DFT (PBE) gives MgZrO3 (magnesium zirconate) (Cm) (-2.4% biaxial strain in the (001) plane) (remark: doubtful) a mh* (harmonic average over directions) of 2.045 m_0.
r2SCAN meta-GGA gives In2AlSb3 (I-4m2) (+0.5% biaxial strain in the (001) plane) an E_strain of 0.373 meV per atom and a mean in-plane stress (negative in compression) of 0.355 GPa.
DFT (PBEsol) predicts that YScO3 (yttrium scandate) (P3m1) (on the lattice of LaScO3) has a me* of 0.96 m_0.
HSE06@PBE predicts that Li2GeS3 (lithium metathiogermanate) (Cc) (+2.25% shear strain between [001] and [010]) has a calculated energy band gap of 3.41 eV.
DFT (PBEsol) predicts that Pd2IrNiGe2 (P-6m2) has a ρ_calc of 12.14 g/cc, a nearest-neighbor distance averaged over all atoms of 2.489 Å, a unit cell dimension a of 4.159 Å, a unit-cell edge length c of 5.562 Å and a mean bond length between the Ir site and its 3 nearest neighbours of 2.401 Å.
DFT (PBEsol) gives RbNbSe3 (Amm2) a bulk modulus K of 34 GPa.
DFT-LDA predicts that ZrO2 (zirconium dioxide) (P42/nmc) (+2% biaxial strain in the (110) plane) has a calculated minimum direct band gap of 3.956 eV. Measurements on ZrO2 (tetragonal, P42/nmc) find a smallest direct gap of 5.87 eV (film, nanostructure, 5 nm layers in Al2O3 nanolaminate, Al2O3 absorption subtracted, optical transmission and reflection).
PBE+U gives SrCrFeO4 (Cmc21) a heat of formation of -2.23 eV per atom.
PET-OMat-S (machine-learned potential) predicts that Ni4GaAl3 (P4/mmm) has a cell volume per atom of 12.1 Å³/atom.
PET-OMat-S (machine-learned potential) predicts that Cr3Si-type V3Pt (+1% uniaxial strain along [001]) has a cell volume per atom of 14.0 Å³/atom. When unstrained V3Pt (Pm-3n) is measured, the volume is 13.95 Å³/atom (diffraction).
DFT (PBEsol) predicts that Pb2HfSnO6 (Pmm2) (remark: doubtful: it includes the strain energy of another functional's geometry) has a heat of formation of -2.13 eV per atom.
DFT (PBEsol) gives PbSrTi2O6 (Fm-3m) a heat of formation of -2.83 eV per atom.